DFT results

formula & space group & system & theory & remark & result & measured \\
\hline
F$_{6}$NaTiTl & F$\bar{4}$3m, cubic & - & PET-MAD-S 1.6 (machine-learned potential) & - & shear modulus (Hill average) 14.96 GPa; Young's modulus (Hill average) 38.98 GPa; elastic constant C11 62.78 GPa; elastic constant C12 17.96 GPa; elastic constant C44 11.35 GPa & - \\
PbHg3Se2Te2 & Cm & - & HSE06@PBE & - & computed smallest direct gap 1.026 eV & - \\
MoW3S2Se6 & - & sheet, +1% biaxial strain in its plane & HSE06@PBE & doubtful & ionization energy 5.6 eV & - \\
CdO$_{2}$Zn & P3m1, trigonal & - & PBE & - & lattice constant a 3.448 Å; lattice constant c 11.38 Å; density 5.947 g/cm³; mean distance to the nearest neighbour 2.070 Å & - \\
AlAs$_{2}$Ga$_{2}$P & Pm, monoclinic & +1% biaxial strain in the (001) plane & PBEsol & - & hole mass (harmonic mean over directions) 0.155 m_e; energy relative to the unstrained cell 2.325 meV/atom; mean in-plane stress, positive in tension 1.704 GPa & - \\
O$_{2}$Ti & P3$_{2}$21, trigonal & -1.6% uniaxial strain along [1-100] & PBEsol & doubtful & hole mass (harmonic mean over directions) 1.674 m_e & unstrained O2Ti (anatase, I41/amd): hole mass 0.8 m_e \\
Na$_{2}$NbO$_{6}$Ta & R3, rhombohedral & - & PBEsol & - & computed band gap 2.6 eV & - \\
Pd$_{2}$PtSi$_{4}$Ti & Pm, monoclinic & at 10 GPa & revPBE & - & density of states within about 0.2 eV of the Fermi level 0.438 states/eV per atom & - \\
MnPd & Pm$\bar{3}$m, cubic & at 10 GPa & PBE & - & volume 14 Å³/atom & MnPd (Pm-3m) at ambient pressure: volume 15.63 Å³/atom (diffraction) \\
CCdSSi & P3m1, trigonal & -0.5% uniaxial strain along [0001] & r2SCAN & - & mean electron effective mass 0.31 m_e & - \\
GaIn$_{3}$N$_{6}$Sc$_{2}$ & Cm, monoclinic & +2.4% biaxial strain in the (001) plane & PBEsol & - & longest distance from N to its first shell of neighbours 2.457 Å; strain normal to the (001) plane -1.860 % & - \\
Al$_{3}$In$_{3}$Zr$_{2}$ & P$\bar{4}$m2, tetragonal & - & PET-OMAD-S (machine-learned potential) & - & volume 19 Å³/atom & - \\
GePb$_{14}$Sn & P$\bar{4}$2m, tetragonal & - & PET-OMat-S (machine-learned potential) & - & volume 42 Å³/atom & - \\
MnZn & Pm$\bar{3}$m, cubic & +2% biaxial strain in the (110) plane & PBEsol & - & density of states within about 0.2 eV of the Fermi level 0.529 states/eV per atom; mean Fermi velocity 2.859 10⁵ m/s; largest spin moment on one atom 2.853 μB; energy relative to the unstrained cell 8.496 meV/atom; mean in-plane stress, positive in tension 5.067 GPa & unstrained Mn0.50Zn0.50 (alloy, β1, CsCl type, Pm-3m): ordered moment 3.4 μB (for Mn, canted, total Mn moment, neutron diffraction) \\
La2RuAlO6 & P4/mmm & at 5 GPa & PBEsol & doubtful & net magnetic moment 0.0 μB/atom & - \\
Zn2HgS2Se & Cm & - & LDA & without LO-TO splitting & highest zone-center phonon frequency 335 cm-1 & - \\
cubic perovskite AlLaO$_{3}$ & - & +3% uniaxial strain along [001], other dimensions held & HSE06@PBE & - & computed smallest direct gap 5.055 eV & unstrained AlLaO3 (perovskite, R-3c): band gap 5.6 eV \\
InN$_{6}$Sc$_{5}$ & P2/m, monoclinic & - & RPBE & - & formation energy -1.3 eV/atom & - \\
HfS$_{4}$V & - & sheet & PBE & - & net magnetic moment 0.2 μB/atom & - \\
PbZrO3 & I4/m & - & PBE & - & volume 18 Å³/atom & PbZrO3 (Pbam): volume 14.27 Å³/atom (100 K, diffraction) \\
Bi$_{2}$Mg$_{2}$Sr & P$\bar{3}$m1, trigonal & - & LDA & - & elastic constant C33 66.17 GPa; elastic constant C44 28.98 GPa; Poisson's ratio (Hill average) 0.234; longitudinal speed of sound in a polycrystal 3.528 km/s; transverse speed of sound in a polycrystal 2.080 km/s; elastic Debye temperature 219.5 K & - \\
MgFeO3 & R-3 & +2% biaxial strain in the (0001) plane, other dimensions held & PBE & - & mean distance to the nearest neighbour 1.939 Å; shortest distance from Fe to its first shell of neighbours 1.909 Å; longest distance from Fe to its first shell of neighbours 1.919 Å & - \\
CaHgMg$_{2}$O$_{4}$ & R3m, rhombohedral & at 5 GPa & PBE+D3(BJ) & - & mean electron effective mass 0.38 m_e & - \\
Ba$_{3}$CrO$_{6}$Sr & C2/c, monoclinic & - & r2SCAN & - & net magnetic moment 0.2 μB/atom & - \\